DFT results

crystal & space group & system & method & result & observed \\
\hline
NaIO2F2 & Cmcm & +1.2% biaxial strain in the (010) plane & DFT (PBEsol) & unit cell dimension a 7.165 Å; unit-cell parameter b 7.328 Å; c 7.254 Å; ρ 3.834 g/cm³; mean nearest-neighbour (NN) spacing 1.972 Å; smallest first-neighbour distance of sodium 2.334 Å & NaIO2F2 (Cmcm): a = 6.929 Å (on the paper's own axes) \\
trizinc tellurate & #146 & under biaxial strain of -3.6% in the (0001) plane & DFT (PBEsol) & avg. in-plane stress (+ = tension) -13.06 GPa & - \\